formula & symmetry & case & measured & theory & remark & result \\
\hline
Bi2O2Se & I4/mmm & +0.75% uniaxial strain along [100] & - & LDA & - & E(ε) − E(0) 0.396 meV atom⁻¹; applied uniaxial stress (σ > 0 for tension) 0.945 GPa \\
Ta3WAl12 & Immm & biaxial ε_∥ = +1%, (001) plane & - & r²SCAN & - & mean atomic volume 15.7 A^3/atom \\
TaVPt4Ni2 & C222 & - & - & PBEsol & - & mean atomic volume 13.8 A^3/atom \\
Xe & Fm-3m & - & - & LDA & - & average electron effective mass 0.33 m0 \\
TiNbMo5 & Fmm2 & -0.5% uniaxial strain parallel to [010] & - & r²SCAN & - & lattice parameter along the a axis 3.173 Å; b-axis length 4.498 Å; c-axis lattice parameter 31.51 Å; theoretical density 9.165 g/cc; average nearest-neighbor distance 2.718 Å; shortest Ti–X distance (X in the first shell) 2.731 Å \\
Ti4NiRh & P4/mmm & - & - & PBEsol & doubtful: the average over energy may be far from the value at the Fermi level itself, and can even change the other way & DOS near E_F (about ±0.2 eV) 0.678 states/eV per atom \\
Fe6Al2SnPb3 & Imm2 & pressure: 9 GPa & - & PBEsol & - & mean atomic volume 16.1 A^3/atom \\
C6Br6 & P21/c & - & - & r2SCAN+D3(BJ) & - & hole eff. mass (directional harmonic avg.) 2.070 m0 \\
Na2InNiF8 & P2/m & - & - & HSE06 & - & magnetic moment 0.08 Bohr magnetons per atom \\
C6H12S2 & P-1 & pressure: 1.5 GPa & - & r2SCAN+D3(BJ) & - & theoretical smallest valence-to-conduction band gap at the same k-point 2.406 eV \\
Zn2Hg3Te5 & I-4m2 & - & - & Stillinger-Weber (force field) & - & elastic constant C44 17.82 GPa; ν_H 0.343; polycrystalline P-wave velocity 3.062 km s⁻¹; speed of sound (shear waves, polycrystal) 1.495 km s⁻¹; Debye temperature Θ_D from the average sound velocity 158.4 K \\
Ga6In2N & Fm-3m & - & - & TM & - & enthalpy of formation 0.17 eV atom⁻¹ \\
InSbTe2 & C2/m & - & - & PBEsol & - & enthalpy of formation -0.08 eV atom⁻¹ \\
In6AlAs6P & R3m & biaxial ε_∥ = -1%, (0001) plane & - & PBEsol & - & mean atomic volume 26.6 A^3/atom \\
ordered SnSe0.5S1.5 & Pmc21 & - & - & r²SCAN & - & DOS near E_F (about ±0.4 eV) 0.060 states/eV per atom \\
TaMnIr2 & Pmmm & biaxial ε_∥ = +0.75%, (001) plane & - & PBEsol & not the ground state & magnetic moment 0.00 Bohr magnetons per atom \\
C6H4Br2O2Se & Pc & at 0.5 GPa & - & MS-B86bl & doubtful & average electron effective mass 1.17 m0 \\
TiSn3SSe7 & P3m1 & biaxial ε_∥ = +0.75%, (0001) plane & - & HSE06+D3 & - & mean atomic volume 25.5 A^3/atom \\
Li3TaO4 & Pmma & - & Li3TaO4 (alloy, Fm-3m): band gap 4.65 eV & LDA & - & theoretical band gap 1.28 eV \\
MgCrH6 & R-3 & - & - & PBEsol+DMFT & - & largest long-lived d-shell local moment in the paramagnetic state 2.191 μB; maximum equal-time d-shell moment 2.702 μB \\
Pb5Se4Te & R3m & - & - & PBEsol & - & mean atomic volume 37.8 A^3/atom \\
α-TiCl3 & - & - & - & TPSS & - & magnetic moment 0.25 Bohr magnetons per atom \\
C6H2F4O2 & P21/c & pressure: 0.5 GPa & - & HSE06+D3 & - & mean atomic volume 10.3 A^3/atom \\
Mn3Fe2Pd & P3m1 & in the Mn3Fe2Ni lattice & - & revTPSS & doubtful: a control may not isolate what it is meant to, or may not be quite as described & DOS near E_F (about ±0.2 eV) 1.444 states/eV per atom; near-E_F spin polarization 8.06 %; maximum spin magnetic moment on a single atom 2.913 μB \\